We ran DFT (r2SCAN) on a Co9ThZr2(02-21) slab (space group R-3m) and found that its surface energy is 2.06 J/m2.
We ran r²SCAN with the gap of HSE06, with independent particles on lead metagermanate (PbGeO3) (space group R-3) and found that its film's extinction coefficient k at 365 nm is 0.00 and its film's refractive index n at 365 nm is 2.09.
When MoTa2 (space group P4/nmm) is calculated with the bands' velocities (r²SCAN, with PBEsol's spin-orbit correction), the plasma energy in r2SCAN, with any correction for spin-orbit coupling is 7.13 eV.
When ordered Ta0.6Nb0.4 (space group I4/mmm) is calculated with r²SCAN, for the best-conducting or the mean polarisation (remark: above a zero of ε1 at 2.08 eV that is too damped to count), the energy of the lowest plasmon for the best-conducting or the mean polarisation is 13.79 eV.
We ran DFT (r2SCAN) on a CrLa3S7Zn(0001) slab (space group P63) and found that its surface energy is 0.70 J/m2.
When a Sc5Te4(210) slab (space group I4/m) is calculated with r²SCAN+rVV10, the work function is 3.21 eV.
When B4Fe4Pr (space group P42/n) is calculated with DFT (r2SCAN) (remark: 4f moments left out), the largest atomic moment is 1.85 μB, the magnetisation is 0.00 T, the size of the spin polarisation at Fermi level is 0.00 % and the lead of parallel spins over the best other order is -119 meV per magnetic atom.
We ran r²SCAN+rVV10 on a Ga3Se(0001) slab (space group R-3m) and found that its work function is 4.72 eV.
We ran DFT (r2SCAN) on BaCl4Zn (space group Pbcn) and found that its density is 3.32 g/cm³, its energy above competing phases is -9 meV/atom and its cohesive energy is 3.63 eV/atom.
When Li3CrV4O8 (space group C2/m) is calculated with r²SCAN+U, the formation energy is -2.38 eV/atom.
When As2O12SZr2 (space group Pc) is calculated with G0W0@r²SCAN, the calculated least direct gap by G0W0, before the exciton is 7.60 eV.
We ran hybrid DFT (HSE06) on AsOYZn (space group P4/nmm) and found that its calculated least direct gap is 1.81 eV and its calculated band gap with spin-orbit coupling is 1.71 eV. Measurements on AsOYZn (P4/nmm) find a band gap of 1.9 eV (optical).
We ran r²SCAN+rVV10 on Ba2ZnAs2 (space group Ibam) and found that its volume is 30.2 Å³/atom. As measured, it has a volume of 30.14 Å³/atom (200 K, diffraction).
We ran HSEsol on Bi2WO6 (space group Aea2) and found that its volume is 13.5 Å³/atom. Measurements on Bi2WO6 (Pca21) find a volume of 13.53 Å³/atom (296 K, diffraction).
We ran DFT (r2SCAN) on an O56P16Ta7(100) slab (space group P-1) and found that its surface energy is 0.67 J/m2.
When K2ZnSi2O6 (space group C2221) is calculated with DFT (r2SCAN) (remark: without LO-TO splitting), the highest zone-center phonon is 1040 cm-1.
When CrCuO6Sb (space group P42nm) is calculated with r²SCANh, the largest atomic moment is 1.68 μB, the magnetisation is 0.00 T and the lead of parallel spins over the best other order is -76 meV per magnetic atom.
When RuV8 (space group I4/mmm) is calculated with DFT (r2SCAN), the bulk modulus is 213 GPa.
When Bi2ClCuSe3 (space group C2/m) is calculated with r²SCAN+rVV10, the bulk modulus is 41 GPa.
When BiSbTeSe2 (space group R3m) is calculated with r²SCAN+rVV10, the lowest optical vibration is 41 cm⁻¹ and the highest vibration at Γ, with the longitudinal shift is 188 cm⁻¹.
We ran DFT (r2SCAN) on AgNbRb2Se4 (space group Fddd) and found that its density is 4.32 g/cm³, its energy above competing phases is -24 meV/atom and its cohesive energy is 3.72 eV/atom.
We ran r²SCAN+U on Fe6GaO18Ti5 (space group P1) and found that its formation energy is -2.47 eV/atom.
We ran DFT (r2SCAN) on an Al3LaZn(110) slab (space group I4mm) and found that its surface energy is 1.15 J/m2.
When SrZn2P2 (space group P-3m1) is calculated with TASK, the calculated excess of the least direct gap over the band gap in TASK is 0.21 eV.